Simulation summary

## Zr8Rh2FeNi (space group P42_12), -2.25% biaxial strain in the (001) plane, other dimensions held
r2SCAN results
mean distance to the nearest neighbour: 2.707 Å
shortest distance from Rh to its first shell of neighbours: 2.699 Å
longest distance from Rh to its first shell of neighbours: 2.880 Å

## AuInSe2 (space group R-3m)
rev-vdW-DF2 results
volume: 28.5 Å³ per atom

## Ba3Mn2FeO9 (space group P3m1)
BEEF-vdW results
calculated band gap: 0.00 eV

## Bi2Se3 (space group C2/m), at 1 GPa
HSE06+D3 results
calculated band gap: 0.83 eV
experiment: Bi2Se3 (tetradymite, R-3m) at ambient pressure: band gap = 0.27 eV (298 K)

## Hf3TiSe8 (space group R-3m)
LDA results
density of states within about 0.4 eV of the Fermi level: 0.210 states/eV per atom

## Zn3SeTe2 (space group C222)
PET-OMAD-S (machine-learned potential) results
bulk modulus: 57 GPa

## antifluorite Mg2Ge (space group Fm-3m), -1% biaxial strain in the (111) plane
HSE06 results
calculated band gap: 0.47 eV
experiment: unstrained Mg2Ge (Fm-3m): band gap = 0.55 eV (polycrystal, thermal gap, extrapolated to 0 K)

## ScPdSn2 (space group P4/nmm)
LDA (VWN) results
density of states within about 0.2 eV of the Fermi level: 0.563 states/eV per atom

## Mo4Ag (space group I4/m)
r2SCAN results
volume: 16.0 Å³ per atom

## In4PSb3 (space group I-42m)
r2SCAN results
elastic Debye temperature: 223.1 K

## SiMnSe4 (space group C2/m), +1% biaxial strain in the (100) plane
HSE06 results
calculated band gap: 0.00 eV

## Si2HCl5 (space group P2_1/c), +2.4% uniaxial strain along [001]
LDA results
hole mass (harmonic mean over directions): 3.294 m_e

## Mn3Al2Si (space group Cmmm)
r2SCAN results
magnetic moment: 1.25 μB per atom

## MoCo2Al (space group Fm-3m), spins up-down-up-down
MS0 results
magnetic moment: 0.00 μB per atom

## FeCoPdNi (space group P2/m), +0.5% biaxial strain in the (001) plane
WC results
magnetic moment: 1.39 μB per atom
experiment: unstrained Fe0.25Co0.25Ni0.25Pd0.25 (alloy, Fm-3m): saturation moment per atom = 1.478 μB (magnetization isotherm at 50 K)

## NaCuC2 (space group P4/mmm)
PBEsol results
formation energy: 0.43 eV per atom

## MoRu3 (space group Pmm2), +2% uniaxial strain along [010]
LDA results
density of states within about 0.2 eV of the Fermi level: 0.938 states/eV per atom
mean Fermi velocity: 4.536 10⁵ m/s

## perovskite KZnF3 (space group Pm-3m), +2.4% biaxial strain in the (110) plane
PBEsol results
static dielectric constant: 10.9
experiment: unstrained KZnF3 (Pm-3m): static permittivity = 8.85

## SnSiO4 (space group Pmmm)
PBEsol results
formation energy: -2.06 eV per atom

## Mn2Ta2CSi2 (space group I4/mmm)
PBEsol+DMFT results
calculated band gap: 0.00 eV

## SnGe4Te5 (space group Cm), -2% uniaxial strain along [100]
PBE0@PBE results
calculated smallest direct gap: 1.112 eV

## PuGa (space group I4/mmm)
PBEsol results
volume: 20.2 Å³ per atom

## Mo2GaC (space group R3m)
PBEsol results
volume: 12.9 Å³ per atom

## Ga2SiO (space group I-42d)
PBEsol results
formation energy: -0.55 eV per atom